Calculated properties

Crystal	Symmetry	Case	experiment	Functional	Result
MoSSe	-	sheet	-	DFT-PBE	theoretical band gap E_g 1.7 eV
Ba2YInSe5	Cmc21	+4.5% (001) biaxial strain, out-of-plane dimension fixed	unstrained Ba2YInSe5 (Cmc21): band gap = 2.31 eV (powder, diffuse reflectance)	PBE0@PBE	theoretical E_g (direct) 2.468 eV
Li2TaNbO6	P4/mmm	-	-	DFT (LDA)	formation energy per atom -2.9 eV per atom
In3GaS4	-	sheet	-	DFT-PBE	m_h* (harmonic average over directions) 4.233 mₑ
NbP (niobium phosphide)	P63/mmc	-	NbP (I41md): band gap = 0 eV (a metal, no gap)	HSEsol	theoretical band gap E_g 0.0 eV
HgSiO3	R32	-	-	DFT-r2SCAN	formation energy per atom -1.6 eV per atom
Bi2O2Se (bismuth oxyselenide)	I4/mmm	uniaxial strain ε = +1.5% along [001]	-	DFT-PBE	average transverse strain -0.264 %
NaBiS2	P4/mmm	-	-	MACE-MPA-0 (machine-learned potential)	total energy with respect to the I41/amd-ordered phase 72.79 meV per atom